First-principles data

Calculations on ZnCs₂Ge₃Te₈ (No. 19) with AM05 yield a unit-cell parameter a of 8.201 angstrom, a b-axis lattice constant of 13.966 angstrom and a c-axis lattice parameter of 18.726 angstrom. Experiment gives it a = 8.134, b = 13.114, c = 18.826 Å (293 K, diffraction, on the paper's own axes).

With rev-vdW-DF2, we obtain for Ba(IO₃)₂·H₂O (No. 15) a unit-cell parameter a of 13.188 angstrom, a b-axis lattice constant of 7.947 angstrom, a c-axis lattice parameter of 9.050 angstrom and a lattice parameter β of 131.57 °. As measured, Ba(IO3)2·H2O (C2/c) has b = 7.981 Å (single crystal, 295 K, single-crystal X-ray diffraction, on the paper's own axes).

With SCAN, we obtain for HgIn2Te4 (I-42m) a unit-cell parameter a of 6.233 angstrom and a c-axis lattice parameter of 12.718 angstrom. In experiments on HgIn2Te4 (I-42m), a = 6.186, c = 12.37 Å (defect stannite).

With r2SCAN0, we obtain for TlCl (Pm-3m) a unit-cell parameter a of 3.841 angstrom. Experiment gives it a = 3.834 Å (CsCl type, 298 K).

With optB88-vdW, we obtain for C15 NbCr2 (Fd-3m) a unit-cell parameter a of 6.930 angstrom. When it is measured, a = 6.991 Å (C15).

Calculations on calcite-type FeBO3 (R-3c) with r2SCAN+D4 yield a unit-cell parameter a of 4.618 angstrom and a c-axis lattice parameter of 14.430 angstrom. Measurements on it find a = 4.628, c = 14.488 Å (calcite type, 298 K, X-ray powder diffraction).

With DFT (r2SCAN), we obtain for Y-124 (Y-124) a unit-cell parameter a of 3.854 angstrom, a b-axis lattice constant of 27.102 angstrom and a c-axis lattice parameter of 3.857 angstrom. In the lab, it shows a = 3.869 Å (powder XRD, on the paper's own axes).

With vdW-DF3-opt2, we obtain for rutile chromium dioxide a unit-cell parameter a of 4.412 angstrom and a c-axis lattice parameter of 2.906 angstrom. In the lab, it shows a = 4.41, c = 2.91 Å (tetragonal).

Calculations on L12 FeNi3 (Pm-3m) with DFT (r2SCAN) yield a unit-cell parameter a of 3.514 angstrom. Experimentally, it has a = 3.555 Å (L1_2).

Calculations on CrB-type yttrium monosilicide with revPBE+D3 yield a unit-cell parameter a of 4.217 angstrom, a b-axis lattice constant of 10.396 angstrom and a c-axis lattice parameter of 3.779 angstrom. In the lab, it shows a = 4.26, b = 10.53, c = 3.83 Å (orthorhombic Cmcm, 300 K, powder XRD, on the paper's own axes).

With optB86b-vdW, we obtain for cadmium chromium selenide spinel a unit-cell parameter a of 10.780 angstrom. Experimentally, it has a = 10.74 Å (cubic spinel, 300 K, X-ray diffraction).

Calculations on PbAg₇P₃S₁₂ (No. 14) with DFT-PBEsol yield a unit-cell parameter a of 10.679 angstrom, a b-axis lattice constant of 9.756 angstrom, a c-axis lattice parameter of 20.991 angstrom and a lattice parameter β of 119.05 °.

Calculations on L12 CrPt3 (Pm-3m) with PBE0 yield a unit-cell parameter a of 3.910 angstrom. In experiments on it, a = 3.874 Å (quoted Cr-Cr distance along the cube edge).

With BLYP, we obtain for Heusler TiCo₂Si a unit-cell parameter a of 5.825 angstrom. Experimentally, TiCo2Si (Fm-3m) has a = 5.743 Å.

Calculations on K4Nb2S11 (Pca21) with r2SCAN0 yield a unit-cell parameter a of 13.248 angstrom, a b-axis lattice constant of 7.479 angstrom and a c-axis lattice parameter of 18.065 angstrom. Experimentally, K4Nb2S11 (Pca21) has a = 13.107, b = 7.471, c = 17.966 Å (293 K, diffraction, on the paper's own axes).

Calculations on palmierite-type strontium phosphate with DFT (LDA) yield a unit-cell parameter a of 5.293 angstrom and a c-axis lattice parameter of 19.469 angstrom. In experiments on Sr3(PO4)2 (R-3m), a = 5.388, c = 19.786 Å (palmierite).

Calculations on 1T-TiTe2 (P-3m1) with DFT-PBE yield a unit-cell parameter a of 3.759 angstrom and a c-axis lattice parameter of 6.976 angstrom. When it is measured, a = 3.764 Å (CdI2 type, X-ray diffraction).

With optB86b-vdW, we obtain for Cu₃Bi₆S₁₀I (No. 62) a unit-cell parameter a of 17.450 angstrom, a b-axis lattice constant of 3.993 angstrom and a c-axis lattice parameter of 27.296 angstrom. Measurements on it find a = 17.476, b = 4.008, c = 27.391 Å (296 K, diffraction, on the paper's own axes).

Calculations on lithium lutetium fluoride (No. 88) with revPBE+D3 yield a unit-cell parameter a of 5.171 angstrom and a c-axis lattice parameter of 10.653 angstrom. In experiments on LiLuF4 (I41/a), a = 5.13, c = 10.55 Å.

Calculations on Ru₂USi₂ (No. 139) with revPBE+D3 yield a unit-cell parameter a of 4.088 angstrom and a c-axis lattice parameter of 9.425 angstrom. When it is measured, a = 4.13, c = 9.6 Å (diffraction).

Calculations on orthorhombic LaScO3 (Pnma) with revTPSS yield a unit-cell parameter a of 5.795 angstrom, a b-axis lattice constant of 8.094 angstrom and a c-axis lattice parameter of 5.681 angstrom. Measurements on it find a = 5.794, b = 8.095, c = 5.678 Å (295 K, on the paper's own axes).

Calculations on half-Heusler TiNiSn (F-43m) with BLYP yield a unit-cell parameter a of 6.034 angstrom. In the lab, it shows a = 5.93 Å (half-Heusler, MgAgAs type).

Calculations on cubic rubidium borohydride (No. 216) with BEEF-vdW yield a unit-cell parameter a of 7.131 angstrom.

Calculations on Ca2AlNbO6 (P21/c) with DFT-PBEsol yield a unit-cell parameter a of 5.340 angstrom, a b-axis lattice constant of 5.419 angstrom, a c-axis lattice parameter of 9.268 angstrom and a lattice parameter β of 125.04 °. Measurements on it find a = 5.377, b = 5.416 Å (295 K, neutron powder diffraction, on the paper's own axes).

With OFR2, we obtain for Sn₇Ru₃ (No. 229) a unit-cell parameter a of 9.354 angstrom. In the lab, it shows a = 9.35 Å (D8f).

Calculations on Co3Al2Si3O12 (Ia-3d) with DFT-PBEsol yield a unit-cell parameter a of 11.416 angstrom. In the lab, Co3Al2Si3O12 (Ia-3d) shows a = 11.46 Å (diffraction).

Calculations on Ti₄AlN₃ MAX phase with vdW-DF-cx yield a unit-cell parameter a of 2.968 angstrom and a c-axis lattice parameter of 23.322 angstrom. When Ti4AlN3 (P63/mmc) is measured, a = 2.99, c = 23.37 Å.

With optB86b-vdW, we obtain for LaB4 (P4/mbm) a unit-cell parameter a of 7.302 angstrom and a c-axis lattice parameter of 4.175 angstrom. When LaB4 (P4/mbm) is measured, a = 7.3, c = 4.17 Å (ThB4 type).

With HSE06+D3, we obtain for antifluorite K2O (Fm-3m) a unit-cell parameter a of 6.238 angstrom. Measurements on K2O (Fm-3m) find a = 6.41 Å (C1).

With MS2, we obtain for tetragonal barium titanate a unit-cell parameter a of 3.971 angstrom and a c-axis lattice parameter of 4.070 angstrom. As measured, it has a = 3.994, c = 4.033 Å (tetragonal perovskite, XRD).

With BLYP, we obtain for Ruddlesden-Popper Zr₂Ba₃S₇ (No. 136) a unit-cell parameter a of 7.268 angstrom and a c-axis lattice parameter of 25.825 angstrom. In experiments on Zr2Ba3S7 (P42/mnm), a = 7.071, c = 25.418 Å (n=2 Ruddlesden-Popper, tetragonal, single crystal, 100 K, single-crystal X-ray diffraction).

Calculations on β-FeB (Pnma) with revPBE+D3 yield a unit-cell parameter a of 5.332 angstrom, a b-axis lattice constant of 2.918 angstrom and a c-axis lattice parameter of 3.955 angstrom. When it is measured, a = 5.501, b = 2.948, c = 4.06 Å (powder X-ray diffraction, on the paper's own axes).